{"formula": "GaAlNAs", "sg": "P3m1", "case": "(11-20) surface, 7.1 Å film", "xc": "DFT (PBEsol)", "EA [eV]": 4.49}
{"formula": "hexagonal MoZrN2(11-20)", "sg": "P-6m2", "case": "9.0-Å-thick slab", "xc": "DFT (PBE)", "electron work function [eV]": 3.71}
{"formula": "orthorhombic Co2MoB4", "sg": "Immm", "xc": "r2SCAN meta-GGA", "mean density of states in a window of roughly ±0.2 eV centred on EF [states/eV per atom]": 0.255}
{"formula": "orthorhombic ordered Ta0.25Nb0.75N", "sg": "Pmm2", "case": "V(Nb)^{×} (site 1 of 3), 32-atom simulation cell, with respect to the elemental phases", "xc": "MACE-MPA-0 (machine-learned potential)", "formation enthalpy [eV]": 2.37}
{"formula": "TiO2", "sg": "P42/nmc", "xc": "r2SCAN meta-GGA", "average volume per atom [Å³ per atom]": 9.8, "expt.": "TiO2 (P42/mnm): volume 10.41 Å³/atom (diffraction)"}
{"formula": "monoclinic Y2LuLaN3F3", "sg": "Pm", "xc": "DFT (PBE)", "volumetric mass density [g/cm^3]": 6.236, "nearest-neighbor distance averaged over all atoms [Å]": 2.294, "unit-cell edge length a [Å]": 6.119, "lattice constant b [Å]": 3.645, "lattice constant c [Å]": 7.059, "angle between the a and c axes of the conventional cell [°]": 92.41}
{"formula": "cubic SnPbNb6", "sg": "Pm-3", "xc": "DFT (PBE)", "unit-cell edge length a [Å]": 5.342}
{"formula": "orthorhombic MoGeSi(100)", "sg": "Pnma", "case": "6.2-Å-thick slab", "xc": "DFT (PBEsol)", "electron work function [eV]": 4.94}